DFT results

compound & symmetry & case & theory & result & observed \\
\hline
Ruddlesden–Popper Sr$_{3}$Ti$_{2}$O$_{7}$ & - & +1.6% (001) biaxial strain, out-of-plane dimension fixed & revM06 & theoretical E$_{gap}$ 5.36 eV & unstrained Sr3Ti2O7 (I4/mmm): band gap = 3.44 eV (powder, 295 K, diffuse reflectance) \\
NaY$_{2}$AgSe$_{4}$ & P2/m & at p = 4 GPa & r2SCAN & longest Ag bond length in the first coordination shell 2.885 Å; relative volume change -6.519 % & - \\